Simulation summary

r²SCAN+rVV10 gives CuV2S4 [P3m1] an energy barrier for interlayer sliding of 2.47 meV/Å² and an interlayer sliding barrier (at the harder gap if there are two) of 2.47 meV/Å².
DFT (r2SCAN) gives K₃I₂Br [#164] a magnetic moment of 0.00 μB per atom.
r²SCAN+rVV10 gives TiNbB₄ [#191] a ρ of 5.77 g cm⁻³, an energy above the lowest-energy combination of other phases of -4 meV/atom, an atomization energy per atom of 7.12 eV atom⁻¹ and a N(E_F) of 0.23 per eV per atom.
DFT (r2SCAN) predicts that CaPd₅ [#191] has a cell volume per atom of 17.9 Å^3/atom. Experiment gives it a volume of 16.15 Å³/atom (diffraction).
DFT (r2SCAN) predicts that a neutral Ga vacancy in LaRuGa2 [Pnma] has a change in total supercell magnetisation on introducing a vacancy of 0.00 μ_B.
hybrid DFT (HSE06) gives Cs₁₆Hg₇SnI₈Br₂₄ [#8] a cell volume per atom of 47.0 Å^3/atom.
a hydrogen-like model (on r²SCAN's band mass) gives a copper interstitial defect in Zn₄SeS₃ [#160] (remark: a hydrogen-like estimate) a donor transition level below the conduction band minimum of 0.03 eV and a deepest defect level measured from the nearest band edge of 0.03 eV.
the study of a defect (r²SCAN, along one configuration coordinate) predicts that Mg on Al's site in CaAl2O4 [P21/c] has a defect luminescence FWHM at 300 K of 0.77 eV and a Huang-Rhys factor of the defect of 21.8.
r²SCAN+rVV10 predicts that TiTe₄ [#124] has an E_surf for the lowest-energy termination of the most easily formed face of 0.30 J/m^2.
DFT (r2SCAN) predicts that Y₂ScIn [#63] (remark: 50% if the elements aren't told apart) has a fraction of the Wulff shape covered by the predominant {hkl} family of 34 %.
DFT (r2SCAN) predicts that Sc3Hf5N8 [R-3m] has an elongation of the Wulff shape of 1, a Wulff shape flatness of 1, a weighted surface energy of the Wulff shape of 1.601 J/m^2 and an energy of formation of a 5 nm nanocrystal of -1.891 eV atom⁻¹.
r²SCAN+rVV10 gives the (211) surface of HfRh [Pm-3m] a work function Φ of 3.90 eV.
r²SCAN+rVV10 predicts that SrZrGe2O7 [C2] (remark: with most of the surface rearranged) has a Wulff shape flatness of 1.08.
DFT (r2SCAN) gives tetragonal silver indium sulfide a ρ of 4.84 g cm⁻³, an energy above the lowest-energy combination of other phases of -31 meV/atom and an atomization energy per atom of 3.37 eV atom⁻¹. Experiment gives it a density of 5 g/cm³ (chalcopyrite, X-ray).
r²SCAN+U gives LaCu3Cr4O12 [Im-3] a cell volume per atom of 9.8 Å^3/atom.
DFT (r2SCAN) gives Cd₃ZnTe₄ [#121] an incompressibility of 43 GPa.
DFT (r2SCAN) predicts that the (110) surface plane of Ag₂HgSiSe₄ [#82] (remark: perhaps lowered by a distortion) has a surface energy per unit area of 0.28 J/m^2.
DFT (r2SCAN) predicts that interstitial C in Ta3SiC2 [P63/mmc] has a C binding energy (one added atom) of 0.07 eV, a volume change on inserting one C atom of 6.4 Å^3 and a change in the cell's net magnetic moment due to a single carbon interstitial of 0.00 μ_B.
DFT (PBEsol) gives face-centered cubic gold a ρ of 19.23 g cm⁻³, an energy above the lowest-energy combination of other phases of 0 meV/atom and a N(E_F) of 0.29 per eV per atom. Measurements on it find a density of 19.3 g/cm³ (native gold).
DFT (r2SCAN) predicts that SrSnS3 [Pnma] has a ρ of 4.37 g cm⁻³, an energy above the lowest-energy combination of other phases of 4 meV/atom and an atomization energy per atom of 4.08 eV atom⁻¹.
G0W0@r²SCAN (with r²SCAN's spin-orbit coupling added) predicts that thallium indium disulfide-III has a calculated G0W0+SOC direct band gap of 2.12 eV and a calculated minimum direct gap minus fundamental gap from G0W0 with spin-orbit coupling of 1.11 eV.
r²SCAN+rVV10 predicts that KGaTe₂ [#43] has a cell volume per atom of 35.5 Å^3/atom.
DFT (r2SCAN) predicts that Mn₃CoP₄ [#6] has a formation energy of the most stable exchange antisite pair of 0.27 eV.
r²SCAN+rVV10 gives La₄Bi₂Te [#139] a calculated bandgap of 0.00 eV.